First-principles data

compound & symmetry & system & theory & remark & result & measured \\
\hline
AlN (aluminum nitride) & - & - & GGA-PBEsol & without LO-TO splitting & maximum zone-center phonon frequency (no LO-TO splitting) 718 1/cm & AlN (F-43m): highest zone-centre phonon 646 cm⁻¹ (film, infrared spectroscopic ellipsometry) \\
GeBiSbTe4 & I-4m2 & - & PW91 & - & average volume per atom 34.4 Å³ per atom & - \\
CsPbCl$_{2}$Br perovskite & P4/mmm & -1% uniaxial strain along [100] & GGA-PBE & - & lowest optical-branch frequency at the BZ center (negative for an imaginary mode) -27.88 1/cm & - \\
Pb$_{2}$HfSnO$_{6}$ (lead hafnium tin oxide) & Pmm2 & +1.2% biaxial strain in the (001) plane & GGA-PBEsol & - & elastic strain energy 3.225 meV per atom; mean in-plane normal stress in the tension-positive convention 3.322 GPa & - \\
FeB-type TiSi & Pnma & +1.5% biaxial strain in the (010) plane & GGA-PBEsol & - & unit-cell parameter a 6.549 Å; b-axis lattice constant 3.585 Å; cell length c 5.039 Å; density 4.265 g/cc; mean NN distance 2.479 Å; distance from titanium to the closest atom in its first coordination shell 2.565 Å & TiSi (Pnma): a = 6.55, b = 3.64, c = 4.99 Å (published cell of synthetic TiSi, on the paper's own axes); unstrained TiSi (yeite, FeB type, Pnma): density 4.24 g/cm³ (single crystal, calculated from EBSD cell and empirical formula) \\
In$_{2}$PSb & P3m1 & -1.2% biaxial strain in the (10-10) plane & GGA-PBEsol & doubtful & density of states N(E) averaged over approximately E$_{F}$ ± 0.2 eV 0.048 states/eV per atom & - \\
Al4TeSe2S & P3m1 & - & PBE+D3(BJ) & - & m$_{h}$* (harmonic average over directions) 0.309 m_e; Voigt–Reuss–Hill shear modulus 18.59 GPa; Young's modulus E in the Hill approximation 46.33 GPa; C$_{11}$ 90.24 GPa; C$_{12}$ 23.64 GPa & - \\
MgSiO3 & R3c & -2.4% biaxial strain in the (0001) plane & GGA-PBE & without LO-TO splitting & maximum zone-center phonon frequency (no LO-TO splitting) 845 1/cm & unstrained MgSiO3 (R-3): highest zone-centre phonon 802 cm⁻¹ (powder, 293 K, Raman spectroscopy) \\
MgCd$_{3}$Cu$_{2}$O$_{6}$ (magnesium cadmium copper oxide) & P3m1 & +1.6% biaxial strain in the (0001) plane & GGA-PBEsol & - & density of states N(E) averaged over approximately E$_{F}$ ± 0.4 eV 0.296 states/eV per atom; elastic strain energy 2.347 meV per atom; mean in-plane normal stress in the tension-positive convention 1.938 GPa & - \\
MgPbHfTiO6 & Amm2 & at 6 GPa & GLLB-SC & - & calculated energy band gap 3.22 eV & - \\
RbI & Fm-3m & on the lattice of KI & r²SCAN & - & electron band mass 0.32 m_e & unstrained RbI (Fm-3m): electron mass 0.72 m_e (polaron mass, low temperature, cyclotron resonance) \\
Co$_{2}$MnMoO$_{8}$ (cobalt manganese molybdenum oxide) & C2/m & - & r²SCAN & - & net magnetic moment μ 0.42 μB per atom & - \\
RbTlTe (rubidium thallium telluride) & Pnma & - & PET-MAD-S 1.6 (machine-learned potential) & - & bulk modulus 13 GPa & - \\
SnSTe & R3m & at 2 GPa & rev-vdW-DF2 & - & density of states N(E) averaged over approximately E$_{F}$ ± 0.2 eV 0.632 states/eV per atom; mean Fermi velocity ⟨v$_{F}$⟩ 6.368 10⁵ m/s & - \\
orthorhombic BaF$_{2}$ & Pnma & - & PET-OMAD-S (machine-learned potential) & - & lowest optical-branch frequency at the BZ center (negative for an imaginary mode) 37.62 1/cm & - \\
MgCdCu2O4 & P3m1 & - & SevenNet-0 (machine-learned potential) & - & Voigt–Reuss–Hill shear modulus 12.15 GPa; Young's modulus E in the Hill approximation 35.22 GPa; C$_{11}$ 126.9 GPa; C$_{12}$ 119.7 GPa; C$_{13}$ 97.15 GPa; C$_{33}$ 162.5 GPa & - \\
W2MoCrN4 & P-3m1 & -2% uniaxial strain along [0001] & GGA-PBEsol & doubtful & elastic strain energy 8.447 meV per atom; longitudinal stress in uniaxial tension (+) or compression (−) -14.45 GPa & - \\
CdI2-type FeBr$_{2}$ & - & -1% uniaxial strain along [11-20] & LDA & - & density of states N(E) averaged over approximately E$_{F}$ ± 0.2 eV 0.837 states/eV per atom; mean Fermi velocity ⟨v$_{F}$⟩ 1.268 10⁵ m/s; spin polarization ratio near the Fermi energy -99.97 %; maximum spin magnetic moment on a single atom 3.470 μ_B; elastic strain energy 0.415 meV per atom; longitudinal stress in uniaxial tension (+) or compression (−) -0.700 GPa & unstrained FeBr2 (CdI2-type, P-3m1): ordered moment 4.4 μB (for Fe) \\
FeCo2Ni & P-6m2 & - & revPBE & - & density of states N(E) averaged over approximately E$_{F}$ ± 0.2 eV 1.055 states/eV per atom; mean Fermi velocity ⟨v$_{F}$⟩ 2.605 10⁵ m/s; spin polarization ratio near the Fermi energy -61.50 %; maximum spin magnetic moment on a single atom 2.328 μ_B & - \\
Ni3C & Pnma & +3.6% uniaxial strain along [001], other dimensions held & GGA-PBEsol & - & density of states N(E) averaged over approximately E$_{F}$ ± 0.4 eV 0.729 states/eV per atom; elastic strain energy 12.36 meV per atom; longitudinal stress in uniaxial tension (+) or compression (−) 11.82 GPa & - \\
Mn-Co-Pt compound MnCo$_{6}$Pt & P4/mmm & - & PET-OMat-S (machine-learned potential) & - & Voigt–Reuss–Hill shear modulus 86.46 GPa; Young's modulus E in the Hill approximation 190.9 GPa; C$_{11}$ 154.9 GPa; C$_{12}$ 61.63 GPa; C$_{13}$ 40.48 GPa; C$_{33}$ 133.2 GPa & - \\
La$_{3}$In$_{4}$Cl (lanthanum indium chloride) & I4/mcm & -1.5% biaxial strain in the (100) plane & GGA-PBEsol & - & average volume per atom 26.5 Å³ per atom & - \\
α-BiFeO$_{3}$ & - & -0.75% biaxial strain in the (0001) plane & GGA-PBE & - & m$_{h}$* (harmonic average over directions) 3.023 m_e; maximum spin magnetic moment on a single atom 3.693 μ_B; elastic strain energy 1.429 meV per atom; mean in-plane normal stress in the tension-positive convention -2.144 GPa & unstrained BiFeO3 (R3c): ordered moment 3.75 μB (for Fe) \\
Pt-Bi compound Pt$_{2}$Bi & P4/nmm & +0.5% biaxial strain in the (100) plane & r2SCAN+rVV10 & - & density of states N(E) averaged over approximately E$_{F}$ ± 0.2 eV 0.457 states/eV per atom & - \\